Calculated properties

## Mg2RuC6N6 (#162)
r²SCAN+rVV10 results
min. optical phonon freq.: 130 cm⁻¹
highest optical phonon frequency for q → 0 including the nonanalytic term: 2188 cm⁻¹
combined spectral width of the hyperbolic regions: 126 cm⁻¹
frequency of the softest polar mode: 144 cm⁻¹

## Na3BP2 (#12)
r²SCAN+rVV10 results
density: 1.81 g/cm3
E_compound − E_competing phases: 50 meV atom⁻¹
crystal binding energy relative to isolated atoms: 3.22 eV/atom
measured: Na3BP2 (monoclinic, P21/c): density = 1.696 g/cm³ (single crystal, X-ray density)

## MoTeSe (#187)
vdW-DF-cx results
heat of formation: -0.45 eV/atom

## yttrium aluminum boride (Y14Al19B6) (#164)
r2SCAN results
density: 4.08 g/cm3
crystal binding energy relative to isolated atoms: 4.71 eV/atom
electronic density of states at the Fermi level N(E_F): 0.478 per eV per atom

## sodium rhodium hydride (Na2RhH3) (#71)
r2SCAN results
electron-phonon resistivity at 300 K: 8.9 micro-ohm cm

## thallium nickel telluride (TlNi2Te2) (#139)
r²SCAN+rVV10 results
volume per atom: 22.6 Å3/atom

## Mg-Pd-Cd compound MgPd2Cd2 (#139)
r2SCAN results
magnetic moment per atom: 0.00 μB per atom

## barium hafnium sulfide (Ba3HfS5) (#123)
r²SCAN+rVV10 with independent particles and HSE06's gap results
independent-particle electronic dielectric constant: 5.65
polarization anisotropy of the absorption onset: 1.01 eV
photovoltaic efficiency limit for an absorber thickness of 500 nm: 17.0 %
abs. coeff. (589 nm): 2.43 per μm

## ordered Ta0.5Nb0.5S2 (#164)
r2SCAN results
magnetic moment per atom: 0.00 μB per atom

## half-Heusler SnAuMg (#216)
r2SCAN results
density: 8.46 g/cm3
E_compound − E_competing phases: -66 meV atom⁻¹
crystal binding energy relative to isolated atoms: 3.27 eV/atom
electronic density of states at the Fermi level N(E_F): 0.33 per eV per atom

## Ta-Nb-Al compound Ta6NbAl (#24)
r2SCAN results
heat of formation: -0.13 eV/atom

## Zr2NS2Cl (#164)
r²SCAN+rVV10 results
volume per atom: 20.2 Å3/atom

## CdBaSbH (#156)
derived from G0W0 from r²SCAN (with r²SCAN's spin-orbit coupling added) results
theoretical abs(E_g(G0W0+SOC) − 1.7 eV): 0.13 eV

## NaBrO3 (#198)
r2SCAN results
volume per atom: 14.8 Å3/atom
measured: volume = 15.09 Å³/atom (diffraction)

## AuSbTe (#15)
r2SCAN results
volume per atom: 28.4 Å3/atom

## sodium nitride (NaN3) (#12)
r2SCAN results
magnetic moment per atom: 0.00 μB per atom